At the SevenNet-0 (machine-learned potential) level, In2AlAs2Sb (P3m1) (at 4 GPa) shows a mean atomic volume of 27.6 Å³ per atom.
According to DFT (PBEsol), delafossite PdCoO2 (R-3m) has a mean atomic volume of 10.1 Å³ per atom.
At the SevenNet-0 (machine-learned potential) level, InBaH₃ (Pm3̄m) shows a mean atomic volume of 16.0 Å³ per atom.
At the PET-OMAD-S (machine-learned potential) level, GeSc₂Se₂Te₂ (Imm2) (-0.5% uniaxial strain along [010]) shows a mean atomic volume of 25.3 Å³ per atom.
At the EAM (force field) level, FePdNi2 (R3m) (-3% uniaxial strain along [0001]) shows a mean atomic volume of 12.1 Å³ per atom.
According to DFT (PBE), MgCd₂ZnTe₄ (Cm) (-0.5% uniaxial strain along [001]) has a mean atomic volume of 34.0 Å³ per atom.
According to SevenNet-l3i5 (machine-learned potential), Na2Ta2O3S3 (R3) has a mean atomic volume of 16.7 Å³ per atom.
At the DFT-LDA level, GaAlAs₂ (P3m1) (at 20 GPa) shows a mean atomic volume of 18.6 Å³ per atom.
At the PBEsol+U level, AgCuSe (Cmcm) shows a mean atomic volume of 19.2 Å³ per atom. In experiments on AgCuSe (Pmmn), the volume is 17.57 Å³/atom (diffraction).
At the MACE-MPA-0 (machine-learned potential) level, LaAgSTe (P21/c) (-1.6% biaxial strain in the (010) plane) shows a mean atomic volume of 25.3 Å³ per atom.
At the MACE-MPA-0 (machine-learned potential) level, Hf₂ZrNbSi₄ (Pmmm) (at 12 GPa) shows a mean atomic volume of 16.0 Å³ per atom.
According to GFN1-xTB (tight binding), Ge (P4₃2₁2) has a mean atomic volume of 22.4 Å³ per atom. Experiment gives it a volume of 20.45 Å³/atom (diffraction).
According to r2SCAN meta-GGA, K₂AuInCl₆ (Fm3̄m) has a mean atomic volume of 27.9 Å³ per atom.
At the DFT (PBEsol) level, Na₂YSe₂F (Cmmm) shows a mean atomic volume of 23.6 Å³ per atom.
At the PET-MAD-S 1.6 (machine-learned potential) level, InGa₃N₂As₂ (Pm) shows a mean atomic volume of 17.5 Å³ per atom.
According to DFT (PBEsol), RuBi₂FeO₆ (R3) has a mean atomic volume of 12.1 Å³ per atom.